| compound | space group | case | theory | remark | electron band mass [mₑ] | experimental value |
|---|---|---|---|---|---|---|
| β-NaFeO2-type magnesium silicon nitride | - | under 4 GPa | r2SCAN | - | 0.37 | - |
| Sc4Sr3O9 | R3 | - | PBEsol | - | 0.71 | - |
| Sn2ZrS4Se2 | Cm | +1.6% [010] uniaxial strain | TASK | - | 0.77 | - |
| Bi2S3 | Pccn | +2.4% biaxial strain in the (001) plane, other dimensions held | PBEsol | doubtful | 0.31 | Bi2S3 (Pnma): electron mass = 0.76 m_e (polycrystal, 3.4e+19 carriers per cm³, 295 K) |